| crystal | space group | expt. | functional | result |
|---|---|---|---|---|
| LaNi3 | R-3m | - | r2SCAN | density 8.70 g/cm³; energy above competing phases 7 meV/atom; cohesive energy 4.73 eV/atom; states at Fermi level 0.97 per eV per atom |
| platinum monoboride | No. 164 | PtB (P63/mmc): volume = 9.91 Å³/atom (diffraction) | PBE | volume 12.8 Å³ per atom |